Computed values

Si2TeS3 (C2), (100) surface by DFT-r2SCAN (remark: may be polar) => γ<sub>surf</sub> 0.59 J/m²
GaAl3As4 (Pmn21) by r²SCAN+rVV10 => density 4.12 g/cm3, energy relative to competing phases 11 meV per atom, E<sub>coh</sub> 3.87 eV per atom
strontium tantalum vanadium oxide Sr<sub>4</sub>Ta<sub>3</sub>VO<sub>12</sub> (Im-3m) by DFT-r2SCAN => lowest principal plasma energy 2.37 eV, second-highest principal plasma energy divided by the highest 1, solar absorptance α<sub>s</sub> (flat surface) 65 %, luminous transmittance in daylight (200 nm film) 9 %, −ε<sub>1</sub>/ε<sub>2</sub> at 555 nm 0.00, R(555 nm) 8 %
Fe<sub>2</sub>Ir<sub>3</sub>Sn intermetallic (Cmmm) by DFT-r2SCAN => bulk elastic modulus 235 GPa
ThOBr (P4/nmm) by r²SCAN+rVV10 => density 8.57 g/cm3, energy relative to competing phases 200 meV per atom, E<sub>coh</sub> 6.33 eV per atom, DOS at E<sub>F</sub> 0.52 per eV per atom
niobium selenide NbSe (R-3m), (01-12) surface by DFT-r2SCAN => workfunction 3.74 eV
CdO2 (Pbca) by DFT-r2SCAN => formation energy from the elements -0.66 eV per atom
potassium strontium nickel hydride KSrNi<sub>2</sub>H<sub>6</sub> (Fm-3m), (1 1 0) surface by DFT-r2SCAN => γ<sub>surf</sub> 0.62 J/m²
CuAl4BSe8 (F-43m), (311) surface by DFT-r2SCAN (remark: perhaps lowered by a distortion) => γ<sub>surf</sub> 0.19 J/m²
hafnium telluride Hf<sub>3</sub>Te<sub>2</sub> (I4/mmm) by r²SCAN+rVV10 => average volume per atom 24.8 Å^3/atom
iron ruthenium silicide Fe<sub>4</sub>RuSi<sub>5</sub> (Pmma), (0 0 1) surface, spin-unpolarized by DFT-PBEsol => γ<sub>surf</sub> 1.57 J/m²
LiCuBe<sub>6</sub>Al intermetallic (R3m) by DFT-r2SCAN => r2SCAN electron-phonon resistivity at 300 K in the lowest-resistivity direction, including any SOC correction 14.96 micro-ohm cm
strontium lead selenide SrPb<sub>4</sub>Se<sub>5</sub> (I4/m) by r²SCAN+rVV10 => G 29 GPa, Young's modulus 73 GPa
Na<sub>8</sub>Li(CN<sub>2</sub>)<sub>3</sub>(N<sub>3</sub>)<sub>3</sub> (R3m) by DFT-r2SCAN => density 1.98 g/cm3, energy relative to competing phases 27 meV per atom, E<sub>coh</sub> 4.26 eV per atom
ordered CdSe<sub>1.5</sub>S<sub>0.5</sub> (Pc) by strained cells' stresses (r²SCAN+rVV10) => AMSET input longitudinal modulus 94 GPa
Mg3Rh4Al (R-3m) by DFT-r2SCAN => formation energy from the elements -0.68 eV per atom
LiAs3O8 (Cmmm) by DFT-r2SCAN => bulk elastic modulus 183 GPa
cesium niobium oxide CsNb<sub>3</sub>O<sub>8</sub> (P2<sub>1</sub>/m), temperature: 300 by Boltzmann equation in r²SCAN => r2SCAN direction-averaged lattice thermal conductivity κ<sub>L</sub> at 300 K 1.28 W/(m·K), lattice thermal conductivity along the least conductive direction at 300 K (BTE, r2SCAN) 0.55 W/(m·K), anisotropy factor κ<sub>lat</sub>(max)/κ<sub>lat</sub>(min) at T = 300 K from the BTE with the r2SCAN meta-GGA 3.38, ⟨Γ/ω⟩ (phonon BTE, r2SCAN, 300 K) 3.21 %, off-diagonal fraction κ<sub>OD</sub>/κ<sub>L</sub> at 300 K (BTE, r2SCAN) 21.03 %
thallium titanium oxide Tl<sub>2</sub>Ti<sub>2</sub>O<sub>7</sub> (P2<sub>1</sub>/m) by Meep, on r²SCAN with the gap of HSE06 => wire-grid extinction ratio (ER) at λ = 248 nm 46.6 dB, optical transmission through the wire-grid polarizer (WGP) at 248 nm 39 %
calcite-type ScBO<sub>3</sub> (R-3c), temperature: 300 by Boltzmann equation in r²SCAN => Tr(κ<sub>L</sub>)/3 at 300 K from DFT (r2SCAN) and the Boltzmann transport equation 17.94 W/(m·K), lattice thermal conductivity along the least conductive direction at 300 K (BTE, r2SCAN) 17.13 W/(m·K), anisotropy factor κ<sub>lat</sub>(max)/κ<sub>lat</sub>(min) at T = 300 K from the BTE with the r2SCAN meta-GGA 1.07, ⟨Γ/ω⟩ (phonon BTE, r2SCAN, 300 K) 1.09 %, off-diagonal fraction κ<sub>OD</sub>/κ<sub>L</sub> at 300 K (BTE, r2SCAN) 2.29 % [expt.: thermal conductivity = 23 W/(m K) (along c, 300 K, absolute steady-state longitudinal heat flow)]
beta-Sr<sub>2</sub>SiO<sub>4</sub> (P2<sub>1</sub>/c) by DFT-HSE06 => calculated min. direct gap 6.38 eV
cubic ScN by TASK => calculated TASK band gap indirectness (E<sub>dir</sub> − E<sub>g</sub>) 1.00 eV
NaLi4F5 (C2/m) by DFT-r2SCAN => average volume per atom 8.8 Å^3/atom
HgB<sub>2</sub>S<sub>2</sub> (P-3m1) by r²SCAN+rVV10 => density 5.86 g/cm3, energy relative to competing phases 39 meV per atom, E<sub>coh</sub> 4.25 eV per atom, DOS at E<sub>F</sub> 0.03 per eV per atom
HfZr<sub>2</sub>As<sub>2</sub>Te<sub>2</sub> (R-3m) by DFT-r2SCAN => magnetic moment per atom 0.00 μ_B/atom
Mn10FeGe9N20 (I-4), j: 1.1, double counting: fixed, bands: r2scan, kelvin: 600 by r²SCAN+DMFT at 600 K with J = 1.1 eV and a fixed double counting => relative change in resistivity for a tenfold reduction in the assumed scattering rate 4 %, paramagnetic-state power factor at 600 K from dynamical mean-field theory 1.1 μW/(cm K²), electronic thermal conductivity κ<sub>e</sub> in the paramagnetic state at 600 K from DMFT 0.3 W/(m·K)
Mo2S (P4/nmm) by DFT-r2SCAN => calculated E<sub>g</sub> 0.00 eV
niobium vanadium germanide Nb<sub>2</sub>VGe<sub>2</sub> (P4/mbm) by DFT-PBEsol => G 104 GPa, Young's modulus 263 GPa
ordered W<sub>0.5</sub>Mo<sub>0.5</sub>F<sub>3</sub> (R-3), temperature: 300 by r²SCAN+U+rVV10 (remark: without scattering by spins) => phonon thermal conductivity κ<sub>ph</sub> in the direction where it is highest, from the Boltzmann equation with r2SCAN+U at 300 K 8.48 W/(m·K), average κ<sub>L</sub> at 300 K without isotope scattering (r2SCAN+U, phonon BTE) 6.36 W/(m·K), r2SCAN+U phonon thermal conductivity in the a direction at 300 K from Boltzmann transport theory 5.28 W/(m·K), r2SCAN+U phonon thermal conductivity in the b direction at 300 K from the Boltzmann transport equation 5.28 W/(m·K), lattice thermal conductivity along the c axis at 300 K (BTE, r2SCAN+U) 8.48 W/(m·K)
silver aluminum telluride AgAlTe<sub>2</sub> (P-4m2) by r²SCAN+rVV10 => density 5.36 g/cm3, E<sub>coh</sub> 3.35 eV per atom
gallium niobium sulfide GaNb<sub>3</sub>S<sub>6</sub> (P6<sub>3</sub>22) by DFT-HSE06 => formation energy from the elements -1.16 eV per atom
Na<sub>4</sub>Zn<sub>3</sub>V<sub>3</sub>O<sub>12</sub>Cl (P6<sub>3</sub>) by r²SCAN, static, by perturbation theory => static SHG d<sub>max</sub> (parallel polarizations) 2.41 pm/V, powder-averaged static SHG coefficient 1.35 pm/V